{"formula": "KMnH3", "sg": "Pm-3m", "case": "spins antiparallel between neighbouring (001) planes", "xc": "PBEsol", "magnetic moment per atom [μB per atom]": 0.00}
{"formula": "CdSnSiGeO7", "sg": "P1", "case": "-1% biaxial strain in the (001) plane", "xc": "PBE", "lattice parameter along the a axis [Å]": 4.763, "unit-cell parameter b [Å]": 5.492, "lattice parameter c [Å]": 5.658, "crystallographic density Dx [g/cm^3]": 5.226, "average nearest-neighbor distance [Å]": 1.769, "shortest O nearest-neighbour distance [Å]": 1.620}
{"formula": "SnSSe", "case": "ultrathin sheet", "xc": "r2SCAN", "ionization energy [eV]": 6.50}
{"formula": "magnesium monoxide", "sg": "Fm-3m", "case": "under 5 GPa pressure", "xc": "PBE", "static dielectric constant κ": 9.9, "measured": "MgO (NaCl type, Fm-3m) at ambient pressure: static permittivity 10 (at 1 MHz)"}
{"formula": "Ge5SiC2", "sg": "R3m", "case": "-2% biaxial strain in the (0001) plane", "xc": "PBEsol", "DOS within ~0.2 eV of EF [states/eV per atom]": 0.169}
{"formula": "YI3", "case": "sheet", "xc": "HSE06", "computed smallest direct gap [eV]": 4.204}
{"formula": "Ag6STeCl2", "sg": "C2", "xc": "HSE06@PBE", "computed smallest direct gap [eV]": 1.407}
{"formula": "Sn3In2O6", "sg": "I4/mmm", "xc": "r2SCAN", "lowest zone-center optical phonon frequency (negative if imaginary) [cm-1]": -160.1}
{"formula": "Al2SeS", "case": "ultrathin sheet, biaxially strained in plane by +1%", "xc": "LDA", "lowest zone-center optical phonon frequency (negative if imaginary) [cm-1]": 72.98}
{"formula": "CdMnTe2", "sg": "P3m1", "xc": "PBE", "remark": "not the ground state", "crystallographic density Dx [g/cm^3]": 5.141, "average nearest-neighbor distance [Å]": 2.776, "lattice parameter along the a axis [Å]": 4.596, "lattice parameter c [Å]": 7.461, "⟨dNN⟩ (Te site, 4-fold coordination) [Å]": 2.811}
{"formula": "Ga4N3F3", "sg": "C2", "xc": "PET-MAD-S 1.6 (machine-learned potential)", "lowest zone-center optical phonon frequency (negative if imaginary) [cm-1]": 137.6}
{"formula": "InGa5N6", "sg": "Cm", "xc": "PBEsol", "effective mass of electrons [m_0]": 0.14}
{"formula": "Cu2ScGaO4", "sg": "P-3m1", "xc": "PBEsol", "heat of formation [eV per atom]": -1.90}
{"formula": "TaSbO5", "sg": "I4mm", "xc": "PBE", "remark": "doubtful: it includes the strain energy of another functional's geometry", "heat of formation [eV per atom]": -1.83}
{"formula": "Ga4TeSeS2", "sg": "Fmm2", "case": "-0.5% uniaxial strain along [001]", "xc": "r2SCAN", "longest S bond length in the first coordination shell [Å]": 2.305, "mean transverse strain ε_trans [%]": 0.078}
{"formula": "Sr4Bi2O", "sg": "I4/mmm", "xc": "PBE", "lowest zone-center optical phonon frequency (negative if imaginary) [cm-1]": -55.52}
{"formula": "Mo3VS8", "sg": "Imm2", "xc": "GFN1-xTB (tight binding)", "DOS within ~0.4 eV of EF [states/eV per atom]": 0.418}
{"formula": "BaPbF2I2", "sg": "R-3m", "xc": "SevenNet-0 (machine-learned potential)", "bulk modulus K [GPa]": 24}
{"formula": "BaSrHf2O6", "sg": "P4/mmm", "case": "+0.5% uniaxial strain along [001]", "xc": "CHGNet 0.3.0+D3(BJ) (machine-learned potential)", "strain energy [meV per atom]": 0.272, "longitudinal stress in uniaxial tension (+) or compression (−) [GPa]": 1.246}
{"formula": "InAlN2", "sg": "I-42d", "xc": "PBEsol", "volume [Å3/atom]": 12.7}
{"formula": "PbTi2SiO6", "sg": "P4/mmm", "xc": "PBEsol", "volume [Å3/atom]": 11.6}
{"formula": "B1 burnt lime", "case": "under 8 GPa pressure", "xc": "PW91", "volume [Å3/atom]": 13.2, "measured": "CaO (Fm-3m) at ambient pressure: volume 13.94 Å³/atom (298 K, diffraction)"}
{"formula": "aluminium trichloride", "case": "ultrathin sheet, biaxially strained in plane by +1%", "xc": "GLLB-SC", "remark": "doubtful", "effective mass of electrons [m_0]": 1.54}
{"formula": "In2S", "sg": "Pn-3m", "xc": "HSE06+D4", "computed bandgap energy [eV]": 0.00}
{"formula": "MnFe2Ni", "sg": "C2/m", "xc": "PBEsol", "remark": "doubtful", "shortest Ni nearest-neighbour distance [Å]": 2.429, "longest Ni bond length in the first coordination shell [Å]": 2.465}
{"formula": "Cr7MnO12", "sg": "R-3", "xc": "r2SCAN", "magnetic moment per atom [μB per atom]": 1.25}
{"formula": "ScTaAs2Cl2", "sg": "P2/m", "xc": "LDA", "DOS within ~0.2 eV of EF [states/eV per atom]": 0.417}
{"formula": "Ge8SSe7", "sg": "Pm", "xc": "PBE", "remark": "doubtful: it includes the strain energy of another functional's geometry", "heat of formation [eV per atom]": -0.25}
{"formula": "Sc2GeSiO7", "sg": "Cm", "xc": "PBE", "effective mass of electrons [m_0]": 2.39}
{"formula": "Ge5Si3", "sg": "P3m1", "case": "-3.6% uniaxial strain along [0001]", "xc": "PBEsol", "lowest zone-center optical phonon frequency (negative if imaginary) [cm-1]": 46.20}
{"formula": "MgLu", "sg": "Pm-3m", "xc": "vdW-DF-cx", "DOS within ~0.2 eV of EF [states/eV per atom]": 1.137, "mean Fermi velocity ⟨vF⟩ [10⁵ m/s]": 3.726}
{"formula": "tungstia", "sg": "P4/nmm", "case": "uniaxially strained by +1% along [110]", "xc": "HSE06@PBE", "computed smallest direct gap [eV]": 2.193, "measured": "unstrained WO3 (P21/c): smallest direct gap 3.5 eV (direct optical gap, photoelectrochemical)"}